Simulation summary

## BaMg₂Bi₂ (P-3m1, #164), uniaxial strain ε = -1.2% along [0001]
GW (G0W0 from LDA) results
computed electronic band gap: 1.0 eV

## tantalum tetratelluride (TaTe₄) (P4/mcc, #124)
HSE03 results
computed electronic band gap: 0.0 eV
measured: band gap = 0 eV (metallic, no gap)

## Al5InN6 (P-3m1), +1.8% shear strain between [1-100] and [0001]
r2SCANh results
computed electronic band gap: 4.5 eV

## ordered Cd₀.₅Zn₀.₅SnO₃ (R3, #146)
HSE06@PBE results
computed electronic band gap: 2.9 eV

## HfO2 (Pca21)
r2SCAN+rVV10 results
computed electronic band gap: 4.8 eV
measured: HfO2 (phase not stated): band gap = 6.0 eV (gate dielectric)

## ordered Hf₀.₁₂₅Ti₀.₈₇₅Si (Pm, #6)
rev-vdW-DF2 results
computed electronic band gap: 0.0 eV

## Pb2Sn8Se5Te5 (Cm), -1.6% biaxial strain in the (001) plane
HSE06 results
computed electronic band gap: 0.2 eV

## orthorhombic barium titanate
GW (G0W0 from PBEsol) results
computed electronic band gap: 4.1 eV
measured: BaTiO3 (P4mm): band gap = 3.2 eV (undoped)

## Cr₄GaSiC₂ (P-6m2, #187)
LDA results
computed electronic band gap: 0.0 eV

## ordered Ga₀.₅In₀.₅YN₂ (P2/m, #10)
PBEsol results
computed electronic band gap: 1.6 eV

## InGaAlP₃ (Imm2, #44)
PBEsol results
computed electronic band gap: 1.4 eV

## Ca₃SiS (P3m1, #156), under an applied pressure of 2 GPa
PBE results
computed electronic band gap: 0.7 eV